Sc4InN5 (R-3m) was studied in DFT-PBE, where its formation enthalpy equals -1.45 eV atom⁻¹.
BaNbMnSb2 (I-4m2) (on the lattice of BaNbMnAs2) was studied in optB88-vdW, where its DOS near E_F (about ±0.2 eV) equals 0.533 states/eV per atom, its spin polarization around the Fermi energy equals -24.55 % and its max. atomic spin moment m_s equals 2.421 μB.
CdTe (P6_3/mmc, #194) was studied in DFT (r2SCAN), where its average Fermi velocity equals 4.313 10⁵ m/s.
Within DFT-PBEsol, GeSi5 (Pmma, #51) (-2.4% axial strain along [010] at fixed cross-section) (remark: doubtful: the gap is so narrow that the bands may be inverted) is found to have a hole effective mass (harmonic mean over directions) of 0.201 m0.
Within DFT-PBEsol, YScLa2O6 (P4/mmm, #123) (remark: doubtful: it includes the strain energy of another functional's geometry) is found to have a formation enthalpy of -3.35 eV atom⁻¹.
AlGa2N2P (P3m1, #156) (+1.5% biaxial strain parallel to (0001)) was studied in DFT-PBE, where its DOS near E_F (about ±0.4 eV) equals 0.060 states/eV per atom, its strain energy per atom equals 4.900 meV/atom and its direction-averaged in-plane stress σ_ip (positive for tension) equals 3.645 GPa.
Measurements on YBi (Fm-3m) find a melting point of 2293 K. Within DFT-PBEsol, rock-salt YBi (Fm-3m) is found to have a DOS near E_F (about ±0.2 eV) of 0.153 states/eV per atom, an average Fermi velocity of 7.386 10⁵ m/s and a melting point of 1937 K.
CoCuBaF7 (C2, #5) was studied in PBE+U, where its lattice constant a equals 10.78 Å, its lattice constant b equals 9.981 Å, its unit-cell parameter c equals 5.781 Å and its β (conventional cell) equals 117.3 deg.
Within DFT (r2SCAN), ZnMg2O3 (P-3m1, #164) (-1.5% axial strain along [0001] at fixed cross-section) is found to have a lowest optical-branch frequency at the BZ center (negative for an imaginary mode) of 150.7 cm^-1, a relative permittivity ε_r (electronic contribution, averaged over directions) of 3.440, a n_avg (long-wavelength limit, mean over directions) of 1.855 and a refractive index difference n_e − n_o of -0.024.
InGa3N4 (I4/mmm, #139) was studied in MACE-MPA-0 (machine-learned potential), where its average volume per atom equals 10.6 Å^3/atom.
Within PET-OMAD-S (machine-learned potential), cubic BaSnO3 (Pm-3m) (+2.4% biaxial strain in the (110) plane, other dimensions held) is found to have a lowest optical-branch frequency at the BZ center (negative for an imaginary mode) of 88.69 cm^-1.
Sn6CuAu5 (P-3m1, #164) was studied in rSCAN, where its DOS near E_F (about ±0.4 eV) equals 0.318 states/eV per atom.
MnAuC2O6 (R-3, #148) was studied in DFT (LDA), where its DOS near E_F (about ±0.2 eV) equals 0.402 states/eV per atom, its spin polarization around the Fermi energy equals 99.98 % and its max. atomic spin moment m_s equals 3.641 μB.
BAlN2 (P-4m2) (-0.5% biaxial strain in the (001) plane) was studied in PBE+D3(BJ) (remark: doubtful), where its hole effective mass (harmonic mean over directions) equals 0.721 m0.
Co5VSc2B2 (P4/mbm, #127) was studied in DFT-PBE, where its max. atomic spin moment m_s equals 0.000 μB.
Within DFT-PBEsol, Rb2CaHfSe4 (C2/m) (+2.4% uniaxial strain along [100]) is found to have a lattice constant a of 16.16 Å, a lattice constant b of 4.015 Å, a unit-cell parameter c of 7.190 Å, a volumetric mass density of 5.107 g/cm3, a mean nearest-neighbour distance of 2.881 Å and a shortest Rb–neighbor distance in the first coordination shell of 3.358 Å.